First-principles data

Calculations on Ge2NiPt(010) in Pmc2_1, orthorhombic (17.9 Å film) with PET-OMat-S (machine-learned potential) yield a surface energy of 1.44 J/m2.
Calculations on a (100) film of WMo (about 8 Å thick) with DFT-PBEsol yield a density of states within about 0.2 eV of the Fermi level of 1.339 states/eV per atom.
With PBE+D3(BJ), we obtain for Se-site P in 1T-titanium diselenide in P-3m1, trigonal (5.56% P) a density of states within about 0.4 eV of the Fermi level of 0.305 states/eV per atom.
Calculations on InPb4Te5(100) in I4/mmm, tetragonal (6.8 Å film) with DFT-PBEsol yield a work function of 4.64 eV.
With DFT-r2SCAN, we obtain for Al7As4Sb3 in R3m, rhombohedral a calculated widest gap near the Fermi level of 0.869 eV and a calculated gap between filled and empty levels of 0.869 eV. Measurements on Al7As4Sb3 (alloy, F-43m) find a band gap of 1.64 eV (film, photocurrent spectrum).
With DFT-PBEsol, we obtain for AlIn2P2Sb(100) in Imm2, orthorhombic (8.4 Å film) a mean distance to the nearest neighbour of 2.493 Å, a distance between the film's outermost nuclei of 6.931 Å and a shortest distance between two atoms of 2.341 Å.
Calculations on neutral antisite Cd on the Mg sublattice in CdMgO3Zn in P3m1, trigonal (24-atom cell, from the pure elements) with DFT-PBE yield a formation energy of 3.92 eV.
Calculations on neutral antisite Te on the Ga sublattice (next to 1 Ga and 3 Te) in a sheet of ordered GaTe0.5Se0.5 (36-atom cell) with DFT-PBEsol yield a height between the outermost atoms of 5.794 Å, a mean outward shift of the defect site's first shell of neighbours of 0.242 Å and a largest shift of a host atom of 0.911 Å.
Calculations on Al8P3As5 in Cm with PBEsol0 yield a calculated widest gap near the Fermi level of 2.731 eV and a calculated gap between filled and empty levels of 2.731 eV.
Calculations on Al-site Ge in AlKTe2 in I4/mcm, tetragonal (under -2% of biaxial strain in the (001) plane, 1 in 8) with DFT-PBEsol yield a substitution energy of 1.45 eV.
Calculations on a sheet of Ge3SSeTe in P3m1, trigonal (2 layers) with DFT (LDA) (remark: doubtful) yield a work function of 5.87 eV.
With PET-OMat-S (machine-learned potential), we obtain for Ge-site Bi in ordered Ge0.5Si0.5C in P-4m2, tetragonal (1 in 8) a substitution energy of 3.68 eV.
Calculations on a neutral Se vacancy (3-fold site) in a sheet of Bi2Se3 (35-atom cell) with HSEsol (remark: doubtful) yield an electron affinity of 4.94 eV.
With DFT-PBE, we obtain for CoNiSi4(11-20) in R-3m, rhombohedral (5.7 Å film) (remark: doubtful: it includes the strain energy of another functional's geometry) a surface energy of 1.65 J/m2.
Calculations on a neutral H interstitial in GaLiO4Si in C2/m, monoclinic (28-atom cell, from the pure elements) with DFT (LDA) (remark: doubtful: it includes the strain energy of another functional's geometry) yield a formation energy of 1.87 eV.
With DFT-PBE, we obtain for AuIn2Ni3(100) in I4mm, tetragonal (7.8 Å film) a density of states within about 0.2 eV of the Fermi level of 0.734 states/eV per atom.
Calculations on neutral antisite Al on the In sublattice (site 3 of 3) in ordered In0.75Al0.25N in R3m, rhombohedral (32-atom cell, from the pure elements) with PBE+D3(BJ) (remark: doubtful: it includes the strain energy of another functional's geometry) yield a formation energy of -2.62 eV.
Calculations on Ni3RuSi8 in Pm-3m, cubic with DFT-PBE yield a density of states within about 0.4 eV of the Fermi level of 0.247 states/eV per atom.
With DFT-HSE06, we obtain for a sheet of BiSbSe3 in R3m, rhombohedral (2 layers) a calculated band gap of 0.69 eV.
Calculations on Si-site P (site 1 of 5) in C6Si5Sn in Pm, monoclinic (1 in 10) with PET-OMat-S (machine-learned potential) yield a substitution energy of 1.16 eV.
Calculations on zirconium disulfide (ZrS2) in Pca2_1, orthorhombic with DFT-PBEsol yield a calculated band gap of 0.82 eV. When ZrS2 (P-3m1) is measured, the band gap is 1.82 eV.
With DFT-r2SCAN, we obtain for C2K2Pt in P-3m1, trigonal a lattice constant a of 5.124 Å and a lattice constant c of 5.217 Å. When it is measured, a = 5.123 Å (298 K, neutron powder diffraction).
With SCAN, we obtain for the (100) surface of GeSiO4 in Cmmm (12.1 Å film) (remark: doubtful: it includes the strain energy of another functional's geometry) a surface energy of 1.38 J/m2.
Calculations on AgCuLa2Si2(11-20) in P-6m2, hexagonal (8.5 Å film) with DFT-PBEsol yield a surface energy of 1.32 J/m2.
Calculations on a neutral missing Nb atom in Al6NbTi in Cmmm, orthorhombic (32-atom cell) with DFT-PBEsol yield a mean outward shift of the defect site's first shell of neighbours of -0.017 Å and a largest shift of a host atom of 0.123 Å.
With PBE+D3(BJ), we obtain for neutral antisite Se on the S sublattice (site 2 of 5) in Hf3S5Se3Zr in Cm, monoclinic (24-atom cell) a mean outward shift of the defect site's first shell of neighbours of 0.024 Å and a largest shift of a host atom of 0.027 Å.
Calculations on monoclinic copper germanium sulfide(010) in Cc, monoclinic (11.1 Å film) with DFT (LDA) yield an ionization potential of 5.28 eV.
Calculations on Sc-site Cd (site 1 of 2) in AlInN4Sc2 in I-4m2, tetragonal (1 in 8) with WC (remark: doubtful) yield a calculated widest gap near the Fermi level of 1.569 eV.
With PET-OMat-S (machine-learned potential), we obtain for Fe2PtPd in I4/mmm a lowest optical phonon at the zone centre (negative if imaginary) of 126.0 cm⁻¹.
With HSE06@PBE, we obtain for the (100) surface of Al3PSb2 in Imm2 (8.4 Å film) a calculated smallest direct gap of 1.750 eV.
Calculations on a neutral missing C atom in CN2Zr3 in P-3m1, trigonal (24-atom cell) with DFT-PBEsol yield a mean outward shift of the defect site's first shell of neighbours of 0.066 Å and a largest shift of a host atom of 0.066 Å.
With B3LYP, we obtain for a neutral Y-on-La antisite in LaYAl2O6 in R32 (40-atom cell) a calculated widest gap near the Fermi level of 6.788 eV and a calculated gap between filled and empty levels of 6.788 eV.